DFT results

| Compound | Symmetry | System | measured | Method | Calculated bandgap energy [eV] |
|---|---|---|---|---|---|
| 2H-SiC | - | uniaxial strain ε = +1.2% along [0001] | unstrained SiC (2H, P63mc): band gap = 3.3 eV | GFN1-xTB (tight binding) | 2.6 |
| RuPtAgGa | F-43m | using the RuPtAgAl cell parameters | - | PBE | 0.0 |
| rhombohedral LaAlO3 | R-3c | - | band gap = 5.6 eV (single crystal, optical measurement) | HSE06@PBE | 5.9 |
| Ta<sub>2</sub>NbC<sub>3</sub> | I4/mmm | - | - | r²SCAN | 0.0 |
| NbO | Pm-3m | at 6 GPa | NbO (NaCl type, Pm-3m) at ambient pressure: band gap = 0 eV (a metal, no gap) | MS2 | 0.0 |
| SrCu2Si2 | I4/mmm | - | - | WC | 0.0 |
| SrAlGeH | P3m1 | under biaxial strain of +2% in the (0001) plane, other dimensions fixed | - | HSE06@PBE | 1.0 |
| zinc-blende BeSe | - | +1.5% [111] uniaxial strain, lateral dimensions fixed | unstrained BeSe (F-43m): band gap = 4.2 eV | LDA | 2.4 |
| AgAl4 | I4/m | on the lattice of CuAl4 | - | PBE+SOC | 0.0 |
| Na<sub>2</sub>Te | Fm-3m | - | - | PBE0@PBE | 3.5 |
| Nowotny–Juza LiZnP | - | uniaxial strain ε = -1% along [001] | unstrained LiZnP (F-43m): band gap = 2.04 eV (direct) | PBEsol | 1.0 |
| cubic GaAs | - | -1.5% [110] uniaxial strain, lateral dimensions fixed | unstrained GaAs (cubic, F-43m): band gap = 1.4 eV (298 K) | WC | 0.4 |
| B<sub>2</sub>PSb | R3m | under biaxial strain of +3% in the (0001) plane, other dimensions fixed | - | HSE06@PBE | 1.1 |
| Ga2PSb | P3m1 | - | - | PBEsol | 0.0 |
| GaScN<sub>2</sub> | P3m1 | - | - | PBEsol | 2.2 |
| zinc-blende BP | F-43m | - | band gap = 2.0 eV (adamantine, 300 K) | GW (G0W0 from PBE) | 2.0 |